Task: estimate the r²SCAN result for a (001) slab of MoW2Si6 (space group C222, orthorhombic) (6.6 Å thick film).
Answer: workfunction 4.25 eV

Task: estimate the PBEsol result for a Bi substitutional on Mo in a sheet of MoTe2 (25% Bi doping) (remark: doubtful).
Answer: workfunction 4.61 eV

Task: estimate the revPBE result for a (11-20) slab of Al2CuNiPt (space group P3m1, trigonal) (8.1 Å thick film).
Answer: workfunction 4.53 eV

Q: What does PBE give for the (110) surface of LaB6 (space group Pm-3m) (8.8 Å film)?
A: The workfunction is 4.92 eV.
When it is measured, the work function is 2.5 eV (single crystal, (110) face, 298 K, clean, photoelectron spectroscopy).

Q: What does PBE give for a (110) slab of Pd2CoMn (space group Pmmm, orthorhombic) (4.4 Å thick film)?
A: The workfunction is 4.75 eV.

Q: What does PBEsol give for the (11-20) surface of VGe2Sb (space group R3m) (3.6 Å film)?
A: The workfunction is 4.59 eV.

Task: estimate the RPBE result for a (010) slab of Ta3CN2 (space group Amm2, orthorhombic) (9.2 Å thick film).
Answer: workfunction 4.08 eV

Q: What does r²SCAN give for a (010) slab of Mo2WNb (space group Cmm2, orthorhombic) (4.5 Å thick film)?
A: The workfunction is 4.51 eV.

Task: estimate the r²SCAN result for a (010) slab of Ti2NbHf2C5 (space group Imm2, orthorhombic) (6.7 Å thick film).
Answer: workfunction 3.81 eV

Task: estimate the r²SCAN result for a (100) slab of IrNiSi2 (space group Pmn21, orthorhombic) (3.4 Å thick film).
Answer: workfunction 4.60 eV

Q: What does r2SCAN+rVV10 give for an ultrathin sheet of GeSb2Se2Te2 (space group R3m, rhombohedral) (2 monolayers) (remark: doubtful)?
A: The workfunction is 4.80 eV.

Q: What does LDA give for an ultrathin sheet of Sn2TiSe6 (space group R-3, rhombohedral) (2 monolayers)?
A: The workfunction is 6.13 eV.

Q: What does RPBE give for a (100) slab of W4BO (space group I-4m2, tetragonal) (4.4 Å thick film)?
A: The workfunction is 3.90 eV.

Q: What does r²SCAN give for a (100) slab of NbTa5 (space group P2/m, monoclinic) (11.4 Å thick film)?
A: The workfunction is 3.97 eV.

Q: What does PBE give for a (11-20) slab of Au2PtIr (space group P-6m2, hexagonal) (4.1 Å thick film)?
A: The workfunction is 5.05 eV.

Q: What does PBE give for the (100) surface of IrPdSi2 (space group Pmn21) (3.5 Å film)?
A: The workfunction is 4.64 eV.

Task: estimate the r²SCAN result for a thin film exposing the (0001) face of Fe (t ≈ 10 Å, outermost Fe atoms replaced with Ni) (remark: doubtful).
Answer: workfunction 4.80 eV

Q: What does r²SCAN give for a (100) slab of NiFe3P2 (space group Pmn21, orthorhombic) (5.3 Å thick film) (remark: doubtful)?
A: The workfunction is 4.72 eV.

Q: What does LDA give for an ultrathin sheet of 3R-TaSe2 (space group R3m, rhombohedral) (4 monolayers)?
A: The workfunction is 5.51 eV.
As measured, TaSe2 (P63/mmc) has a work function of 5.5 eV (film, 4 layers, in-situ ultraviolet photoemission).

Q: What does PBE+D3(BJ) give for an ultrathin sheet of ReMoS4 (space group Cm, monoclinic) (1L)?
A: The workfunction is 4.46 eV.

Q: What does PBEsol give for an ultrathin sheet of PtTa3S8?
A: The workfunction is 5.16 eV.

Task: estimate the PBEsol result for a (11-20) slab of WTaN2 (space group P-6m2, hexagonal) (8.7 Å thick film).
Answer: workfunction 4.50 eV

Task: estimate the PBE result for a (010) slab of Mo3WTa2 (space group Amm2, orthorhombic) (9.2 Å thick film).
Answer: workfunction 4.61 eV

Q: What does PBE+D3(BJ) give for an ultrathin sheet of 3R-NbSe2 (4 monolayers) (remark: doubtful: the result may have an error that comes from the set-up or the analysis)?
A: The workfunction is 5.55 eV.
In the lab, NbSe2 (P63/mmc) shows a work function of 5.9 eV.

Task: estimate the RPBE result for a (100) slab of CoVSi (space group Pnma, orthorhombic) (8.8 Å thick film).
Answer: workfunction 4.56 eV

Task: estimate the PBEsol result for P substituting for S in a sheet of Ge4SSe3 (1 in 4).
Answer: workfunction 4.55 eV

Q: What does r²SCAN give for the (001) surface of B20 NiSi (space group P213) (8.9 Å film)?
A: The workfunction is 4.81 eV.
As measured, NiSi (Pnma) has a work function of 4.84 eV.

Q: What does PBE give for a Nb substitutional on Ta in a sheet of MoTaSe4 (25% Nb doping)?
A: The workfunction is 5.43 eV.

Task: estimate the PBE result for a thin film exposing the (100) face of TiGeSb (t ≈ 7 Å, outermost Sb atoms replaced with Bi).
Answer: workfunction 4.05 eV

Q: What does vdW-DF2 give for a (100) slab of MoTaC2 (space group Imm2, orthorhombic) (7.4 Å thick film)?
A: The workfunction is 4.00 eV.

Task: estimate the PBE result for a (100) slab of Nb2HfC3 (space group C2/m, monoclinic) (4.8 Å thick film).
Answer: workfunction 3.62 eV

Task: estimate the PBE result for a (001) slab of NbTa2Si6 (space group C222, orthorhombic) (13.1 Å thick film).
Answer: workfunction 4.34 eV